At the r2SCAN+rVV10 level, AgCuSe2 (C2/m, #12) shows a volume of 20 Å³/atom.

At the r2SCAN+U level, MoO(PO4) (Cc, #9) shows a free path beyond which half of the heat is carried at 300 K by the Boltzmann equation in r2SCAN+U of 29.1 nm, a share of the heat-carrying phonons' scattering that is by four-phonon collisions at 300 K by the Boltzmann equation in r2SCAN+U of 18.0 % and a rise in the lattice thermal conductivity in r2SCAN+U at 300 K with one isotope of each element of 0.8 %.

At the r²SCAN level, a (010) slab of MgGa2SiN4 (Pmn2_1, #31) shows a surface energy of 1.9 J/m2.

At the r2SCAN, with independent particles level, RuO2 (P42/mnm) shows a film's extinction coefficient k at 193 nm of 1.29, a film's refractive index n at 193 nm of 2.11 and a thickness for an optical density of 3 at 193 nm of 82 nm.

At the r2SCAN+rVV10 level, Dy2GeBr2 (P-3m1) (remark: 4f moments left out) shows a net magnetic moment of 0.0 μB/atom.

According to r²SCAN, Mg3In2Se6 (C2/m, #12) has a bulk modulus of 50 GPa.

According to r²SCAN, Mg6Al7 (R-3m) has a volume of 19 Å³/atom.

At the the Boltzmann equation for a metal (on r2SCAN's electron-phonon coupling, with PBEsol's spin-orbit correction) level, Ni5SnAs2 (Immm, #71) shows a mean free path of electrons at 300 K in r2SCAN, with any correction for spin-orbit coupling of 5.2 nm, a phonon-limited resistivity at 300 K in r2SCAN, with any correction for spin-orbit coupling of 29.75 μΩ cm, a resistivity at 300 K of a square wire 8 nm wide in r2SCAN, with any correction for spin-orbit coupling of 29.6 μΩ cm, a Drude lifetime of the electrons at 300 K in r2SCAN, with any correction for spin-orbit coupling of 9.9 fs, a ratio of the highest to the lowest resistivity by direction of 1.98 and a phonon-limited resistivity at 300 K along the best direction of 20.23 μΩ cm.

At the G0W0 from r2SCAN level, Cd4ZnSe5 (R3m, #160) (start: r²SCAN) shows a least direct gap by G0W0 from r2SCAN of 1.85 eV and an excess of the least direct gap over the band gap by G0W0 from r2SCAN of 0.00 eV.

According to HSE06, InGeTe3 (R-3) has a calculated least direct gap of 1.28 eV.

At the HSE06 level, Ba2Mg3H10 (C2/m, #12) shows a calculated band gap of 4.0 eV.

At the r2SCAN with independent particles and HSE06's gap, where absorption reaches 1 per μm level, Cu2BeGeSe4 (I-4, #82) (remark: by direct transitions alone, 0.17 eV above the indirect gap) shows a photon energy at which absorption reaches 1 per μm of 1.70 eV.

At the r²SCAN level, a (021) slab of Ba2BiInSe5 (Cmc2_1, #36) (remark: perhaps lowered by a distortion) shows a surface energy of 0.5 J/m2.

At the HSE06 level, MnSb2Se4 (C2/m, #12) shows a calculated least direct gap of 1.60 eV and a calculated band gap with spin-orbit coupling of 1.25 eV. Measurements on MnSb2Se4 (C2/m) find a band gap of 0.31 eV (powder, infrared diffuse reflectance).

At the Kwant, on bands from HSE06 with spin-orbit coupling level, BiSb3S6 (P2_1/m, #11) (plane: (-1 0 2), donors: 5, acceptors: 5, bias: 0.3) (remark: or less) shows a tunnelling current at a reverse bias of 0.3 V of -6 log₁₀ of A/cm².

At the HSE06 level, Hg3MoO6 (P-1, #2) shows a calculated band gap of 2.4 eV.

According to fully quasi-harmonic phonons in HSE06 (with r2SCAN's k-mesh correction), YNiGe (Pnma, #62) has a mean linear thermal expansion at 300 K in the full quasi-harmonic approximation by HSE06 of 13.0 10⁻⁶/K.

According to r2SCAN+rVV10, Mg3Te2S (Cc, #9) has a formation energy of -1.2 eV/atom.

According to evGW0 from r2SCAN, LiMgAs (F-43m, #216) has a least direct gap by evGW0 of 3.18 eV.

According to r²SCAN, Mg2SnGeP4 (I-4, #82) has a volume of 23 Å³/atom.

At the r²SCAN level, Zr2CoAl8 (P4/mmm, #123) shows a net magnetic moment of 0.0 μB/atom.

At the HSE06, intrinsic part, bands filled at 300 K level, CaBi2 (Cmcm, #63) shows a spin Hall conductivity in HSE06 of 422 ħ/e S/cm and a spin Hall conductivity in HSE06 with the spin along its own flow of 291 ħ/e S/cm.

According to r2SCAN, on the structure from r2SCANh, of the electrons alone, at long wavelengths, In2GeS (I-42d, #122) has a refractive index in r2SCAN of 3.466 and a birefringence in r2SCAN of 0.243.

According to r²SCAN, CaHf(BO3)2 (R-3, #148) has a lattice thermal conductivity along a at 300 K by the Boltzmann equation in r2SCAN of 7.77 W/(m K), a lattice thermal conductivity along b at 300 K by the Boltzmann equation in r2SCAN of 7.77 W/(m K), a lattice thermal conductivity along c at 300 K by the Boltzmann equation in r2SCAN of 4.70 W/(m K), a free path beyond which half of the heat is carried at 300 K by the Boltzmann equation in r2SCAN of 41.8 nm, a mean lattice thermal conductivity with one isotope of each element at 300 K by the Boltzmann equation in r2SCAN of 6.87 W/(m K) and a share of the heat-carrying phonons' scattering that is by four-phonon collisions at 300 K by the Boltzmann equation in r2SCAN of 4.1 %.